{"compound": "pyrite-type PtSb₂", "method": "B3LYP", "unit-cell parameter a [angstrom]": 6.599, "measured": "a = 6.43 Å (300 K)"}
{"compound": "Tl₆SeI₄", "space_group": "P4/mnc, no. 128", "method": "r2SCAN meta-GGA", "average volume per atom [Å³/atom]": 39, "measured": "volume 37.04 Å³/atom (diffraction)"}
{"compound": "CsCl-type CsAu", "space_group": "Pm-3m", "system": "on the r2SCAN structure", "method": "HISS", "theoretical energy gap [eV]": 1.1, "measured": "optical gap 2.6 eV (CsCl type, 298 K)"}
{"compound": "Cu", "space_group": "Fm-3m", "method": "revPBE", "elastic modulus C33 [GPa]": 163, "elastic modulus C44 [GPa]": 74.4, "elastic modulus C66 [GPa]": 74.4, "measured": "C44 75.1 GPa (fcc, single crystal, 298 K), C66 75.2 GPa (single crystal)"}